Experimentally, CdGeAs2 (I-42d) has a shear modulus of 29.5 GPa and a Young's modulus of 74 GPa. r2SCAN predicts that CdGeAs$_2$ [P$\bar{4}$m2] has a G of 27 GPa and an E-modulus of 69 GPa. r2SCAN+rVV10 gives MnTaNb2S6 [P-3m1] (remark: the magnetic order is undecided) a magnetic moment per atom of 0.00 μB/atom. r2SCAN gives FeWSi$_2$ [P4/nmm] a D$_{calc}$ of 9.42 g/cm3, an E$_{hull}$ (compound itself excluded from the hull) of 183 meV/atom, a cohesive energy of 5.59 eV per atom and a DOS(E$_F$) of 0.44 per eV per atom. r2SCAN predicts that BiMoNb$_5$Sb [Pmm2] has a G of 88 GPa and an E-modulus of 228 GPa. r2SCAN+rVV10 predicts that NiTa$_2$O$_4$Se$_2$ [Amm2] has a volume of 15.5 Å3/atom. G0W0 with spin-orbit coupling gives Al$_2$TeSe [P6$_3$mc] a calculated band gap of 2.00 eV. Experimentally, Fe2YSiC (Cmcm) has a band gap of 0 eV (a metal, no gap). PBEsol gives Fe$_2$YSiC [Cmcm] a calculated band gap of 0.00 eV. r2SCAN+rVV10 predicts that Au3SbSe4 [C2/c] has a D$_{calc}$ of 8.64 g/cm3, an E$_{hull}$ (compound itself excluded from the hull) of 34 meV/atom and a cohesive energy of 3.24 eV per atom. r2SCAN gives the Ga$_4$Fe$_{10}$V$_5$Si (1 1 0) surface [I4/m] a workfunction of 4.18 eV. r2SCAN gives In$_2$CuNiCo$_2$Sc$_2$ [P$\bar{4}$m2] a magnetic moment per atom of 0.00 μB/atom. r2SCAN predicts that PdNb$_2$Sc [Pmma] has a D$_{calc}$ of 7.80 g/cm3, a cohesive energy of 5.66 eV per atom and a DOS(E$_F$) of 0.915 per eV per atom. r2SCAN+DMFT at 600 K with a fixed double counting predicts that MgVN2 [R-3m] (double counting: fixed, bands: r2scan, kelvin: 600) has a magnetic-ion character at the poorer band edge in DMFT, set to 0 if gapless or if a wide band determines the gap of 0.00 %. r2SCAN+rVV10 predicts that MoNbCo$_2$S$_6$ [C2/m] has a formation energy of -0.87 eV per atom. When NiCl2 (R-3m) is measured, the formation enthalpy is -305.33 kJ/mol (298.15 K). r2SCAN+U gives NiCl2 [Pbcn] a formation energy of -0.96 eV per atom. r2SCAN+rVV10 predicts that Ni$_2$CoZrP [Cmce] has a D$_{calc}$ of 7.89 g/cm3, an E$_{hull}$ (compound itself excluded from the hull) of 58 meV/atom, a cohesive energy of 5.59 eV per atom and a DOS(E$_F$) of 0.62 per eV per atom. r2SCAN+rVV10 predicts that WAsO4 [Pna21] has a volume of 12.9 Å3/atom.